Simulation summary

According to PBE, ordered Sn<sub>0.2</sub>Si<sub>0.3</sub>Ge<sub>0.5</sub> (R3m, No. 160) has a lattice parameter a of 4.129 Å, a c lattice constant of 50.78 Å, a calculated density of 4.551 g/cm^3, a mean nearest-neighbour distance of 2.485 Å, a shortest Si nearest-neighbour distance of 2.413 Å and a maximum distance from Si to its first-shell neighbors of 2.499 Å.
At the PBEsol level, TiHfSrBaO<sub>6</sub> (P4<sub>2</sub>/mmc, No. 131) shows a m<sub>e</sub>* of 0.61 m_0.
According to r2SCAN, BaPbSn2O6 (P4/mmm) (remark: doubtful) has an average volume per atom of 13.9 A^3/atom.
At the optB86b-vdW level, Cu (Fm-3m) shows an average volume per atom of 11.7 A^3/atom. Experimentally, it has a volume of 11.79 Å³/atom (293 K, diffraction).
At the MACE-MPA-0 (machine-learned potential) level, ScCu2PS2 (I4/mmm) (remark: without LO-TO splitting) shows a top zone-centre optical mode of 324 cm-1.
According to PBE+U, VCuOF<sub>4</sub> (P2<sub>1</sub>/c, No. 14) has a largest local magnetic moment (spin contribution) of 0.950 μB.
According to PBEsol, B1 CdO (pressurized to 12 GPa) has a lattice parameter a of 4.580 Å, a calculated density of 8.879 g/cm^3, a mean nearest-neighbour distance of 2.290 Å, a shortest Cd nearest-neighbour distance of 2.290 Å, a maximum distance from Cd to its first-shell neighbors of 2.290 Å and a relative change in volume ΔV/V<sub>0</sub> of -6.671 %. Experiment gives CdO (Fm-3m) at ambient pressure a density of 8.15 g/cm³ (293 K, crystalline). Experiment gives CdO (cubic, Fm-3m) at ambient pressure a = 4.698 Å.
According to LDA, Hg2SSe (P3m1) has an average volume per atom of 26.5 A^3/atom.
According to RPBE, a two-dimensional crystal of BiOI (uniaxially strained by +1% along a shortest lattice vector) has a VBM depth below vacuum of 6.14 eV.
At the MACE-MPA-0 (machine-learned potential) level, SnSi<sub>5</sub>C<sub>6</sub> (P3m1, No. 156) (biaxially strained by -3.6% in the (10-10) plane) shows a strain-induced change in total energy of 44.02 meV atom⁻¹ and a half-trace of the in-plane stress tensor (compression negative) of -18.12 GPa.
At the r2SCAN level, LaLuAl2O6 (R32) shows an average volume per atom of 10.4 A^3/atom.
At the HSE06 level, a two-dimensional crystal of ordered WSe<sub>1.5</sub>S<sub>0.5</sub> shows a calculated smallest valence-to-conduction band gap at the same k-point of 2.136 eV.